Simulation summary

B4N3As (P3m1) was studied in LDA (remark: doubtful: it includes the strain energy of another functional's geometry), where its enthalpy of formation equals -0.63 eV per atom.
Within r²SCAN+rVV10, Pb2HfTiO6 (Pmm2) is found to have an enthalpy of formation of -2.70 eV per atom.
BAlNSb (Pmm2) was studied in PBE, where its enthalpy of formation equals 0.01 eV per atom.
Zn6TeSe5 (R32) was studied in MACE-MPA-0 (machine-learned potential), where its enthalpy of formation equals -0.37 eV per atom.
Nb2ZrHfO8 (P2) was studied in LDA (remark: doubtful: it includes the strain energy of another functional's geometry), where its enthalpy of formation equals -3.38 eV per atom.
Sn2CdZnO6 (Cm) was studied in PBE+D3(BJ) (remark: doubtful: it includes the strain energy of another functional's geometry), where its enthalpy of formation equals -1.47 eV per atom.
In experiments on Ni3C (hexagonal, R-3c), the formation enthalpy is 36 kJ/mol (298 K). rhombohedral nickel carbide was studied in PW91, where its enthalpy of formation equals 0.03 eV per atom.
Experimentally, LiAlO2 (P41212) has a formation enthalpy of -1190 kJ/mol (298 K, Kubaschewski's thermochemical tables). Within MACE-MPA-0 (machine-learned potential), LiAlO2 (R-3m) is found to have an enthalpy of formation of -2.62 eV per atom.
Within PBE, ReTaS2Se2 (P-6m2) (remark: doubtful: it includes the strain energy of another functional's geometry) is found to have an enthalpy of formation of -0.54 eV per atom.
Within MS2, YScO3 (P63/mmc) (remark: doubtful: it includes the strain energy of another functional's geometry) is found to have an enthalpy of formation of -3.73 eV per atom.
PbGe3Se8 (Cmmm) was studied in PBEsol, where its enthalpy of formation equals 0.09 eV per atom.
Sn2LaGe2 (P-3m1) was studied in PBEsol, where its enthalpy of formation equals -0.34 eV per atom.
Au3TlS2 (C2/m) was studied in PBE, where its enthalpy of formation equals -0.06 eV per atom.
SnHf2Sr3O9 (P4/mmm) was studied in SevenNet-0 (machine-learned potential), where its enthalpy of formation equals -3.01 eV per atom.
Within MACE-MPA-0 (machine-learned potential), M'-type lutetium tantalate (remark: doubtful: it relaxed to a cell whose proportions differ from the given one's by over 8%) is found to have an enthalpy of formation of -3.47 eV per atom.
SnAgPtSb (Pmn21) was studied in AM05 (remark: doubtful: it includes the strain energy of another functional's geometry), where its enthalpy of formation equals -0.16 eV per atom.
Within PBEsol, WMoO6 (P6/mmm) is found to have an enthalpy of formation of -2.07 eV per atom.
Within PBEsol, EuSi3 (P4/mmm) is found to have an enthalpy of formation of -0.29 eV per atom.
In the lab, Na2TeO3 (P21/c) shows a formation enthalpy of -1003 kJ/mol. Na2TeO3 (sodium tellurite) (Pma2) was studied in MACE-MPA-0 (machine-learned potential) (remark: doubtful: it includes the strain energy of another functional's geometry), where its enthalpy of formation equals -1.60 eV per atom.
Within PBE, AlHf4N3 (P63/mmc) is found to have an enthalpy of formation of -1.44 eV per atom.
Experimentally, SrZrO3 (Pnma) has a formation enthalpy of -1778.2 kJ/mol, or -3.686 eV/atom (298 K). SrZrO3 (strontium zirconate) (Pnma) was studied in WC (remark: doubtful: it includes the strain energy of another functional's geometry), where its enthalpy of formation equals -3.38 eV per atom.
PbGe7 (Pmm2) was studied in r2SCAN, where its enthalpy of formation equals 0.09 eV per atom.
Experimentally, AlSb (F-43m) has a formation enthalpy of -12.034 kcal/mol (298 K). AlSb (aluminum antimonide) (Pa-3) was studied in PBE+D4, where its enthalpy of formation equals 0.00 eV per atom.
PbGe2C (P3m1) was studied in vdW-DF, where its enthalpy of formation equals 0.47 eV per atom.